With MS1, we obtain for BaCuSe2 [No. 129] a theoretical E_gap of 0.0 eV.

Calculations on a (11-20)-oriented surface of SrHgPb [No. 186] (10.0 Å thick film) with DFT (r2SCAN) yield an average nearest-neighbor distance of 3.062 angstrom, a height difference between the highest and lowest nuclei in the film of 8.135 angstrom and a shortest interatomic distance of 2.921 angstrom.

With r2SCAN+SOC, we obtain for the (101) surface of La3V2N6 [I4/mmm] (3.8 Å film) a WF of 2.4 eV.

With r2SCAN+D3(BJ), we obtain for the point defect Sn(Sb) (site 4 of 6) in BiInSb6Te12 [No. 1] (on 1 of 12 sublattice sites) an energy of substitution of -0.2 eV.

Calculations on a (110)-oriented surface of Sr3Ca4Zn [No. 123] (5.5 Å thick film) with hybrid DFT (HSE06) yield a theoretical E_gap of 0.0 eV.

With DFT (LDA), we obtain for the point defect Va(Ba)× in BaZnIn6 [No. 123] (32-atom supercell) an average DOS within approximately ±0.4 eV of the Fermi level of 0.324 states/eV per atom.

With DFT (r2SCAN), we obtain for a (100)-oriented surface of Fe2Co2Ni [No. 107] (7.4 Å thick film) a surface energy of 2.5 J/m2.

Calculations on the point defect C(N) in KTaN2 [No. 122] (on 1 of 16 sublattice sites) with BEEF-vdW yield a theoretical largest energy gap near the Fermi level of 1.855 eV and a theoretical ε(lowest unoccupied) − ε(highest occupied) of 0.180 eV. Experiment gives undoped KTaN2 (Pbca) a band gap of 2.5 eV (powder, diffuse reflectance).

With DFT (r2SCAN), we obtain for ScCu2Ga3 [No. 191] an average DOS within approximately ±0.4 eV of the Fermi level of 0.281 states/eV per atom.

Calculations on a neutral H interstitial in RbLiSnF6 [P312] (27-atom cell) with DFT-PBEsol (remark: doubtful: two programs disagree under PBEsol) yield a maximum site-projected spin moment of 0.173 μ_B.

With DFT (LDA), we obtain for Pt substituting for Ag (site 1 of 2) in Ag2SiS3 [Cc] (1 in 12) a total magnetic moment per cell of 1 μ_B and a maximum site-projected spin moment of 0.347 μ_B.

Calculations on the point defect N(i)× in MgCo [No. 227] (24-atom supercell) with PBEsol+DMFT yield a largest long-lived d-shell local moment in the paramagnetic state of 0.716 μ_B and a maximum instantaneous local moment of a d shell of 1.531 μ_B.

Calculations on a slab cut parallel to the (110) plane of CoGaGe (roughly 10 angstroms thick, using the ordered phase's crystallographic axes, outermost cobalt atoms replaced by manganese) with AM05 yield a magnetic moment per atom of 0.4 μB per atom.

With CHGNet 0.3.0 (machine-learned potential), we obtain for Zr7TaAu2C4As2 [No. 8] (near configuration) a pairwise interaction energy ΔE_int (positive = repulsive) of 0.190 eV.

With r2SCAN+rVV10, we obtain for a (100)-oriented surface of Mg3MnO4 [No. 139] (6.4 Å thick film) (remark: not the ground state) a maximum site-projected spin moment of 4.315 μ_B.

With DFT-PBEsol, we obtain for the point defect Va(V)× in VRu2Zn [No. 123] (32-atom supercell) an average DOS within approximately ±0.4 eV of the Fermi level of 0.841 states/eV per atom.

Calculations on a (10-11)-oriented surface of Ag5Al2 [No. 166] (5.0 Å thick film) with DFT-PBEsol (remark: doubtful: the cells may differ in a second way, such as a distortion that only some of them made, so their differences needn't come from the stated change) yield a surface energy of 1.1 J/m2.

With DFT-PBEsol, we obtain for V4WRu [No. 123] a lowest zone-center optical phonon frequency (negative if imaginary) of 89.73 cm⁻¹.

Calculations on a (100)-oriented surface of PtTe5 [No. 10] (15.3 Å thick film) with DFT-PBEsol (remark: doubtful) yield an average DOS within approximately ±0.2 eV of the Fermi level of 0.500 states/eV per atom.

Calculations on a (100)-oriented surface of GaAl2AsSb2 [No. 119] (6.4 Å thick film) with DFT (r2SCAN) yield an ionisation energy of 5.0 eV.

Calculations on the point defect Pb(In) in CaAuIn [No. 62] (x_Pb = 25%) with DFT (r2SCAN) yield an a-axis length of 7.452 angstrom, a lattice constant b of 4.687 angstrom, a unit-cell parameter c of 8.355 angstrom, an average distance from the impurity site to the 4 nearest atoms of 2.898 angstrom and a lattice volume change on a per-atom basis of 1.915 %.

Calculations on a neutral Tl-on-Lu antisite (8-fold site) in Lu5Tl3 [P63/mcm] (32-atom cell) with DFT (r2SCAN) yield an average DOS within approximately ±0.4 eV of the Fermi level of 0.826 states/eV per atom.

With DFT (LDA), we obtain for a (0001)-oriented surface of Ni2Sn3 [No. 167] (10.9 Å thick film) an average DOS within approximately ±0.2 eV of the Fermi level of 0.634 states/eV per atom.

Calculations on the (100) surface of Cd2Zn3SSe4 [C2] (4.6 Å film) with HISS yield a theoretical smallest valence-to-conduction band gap at the same k-point of 2.669 eV.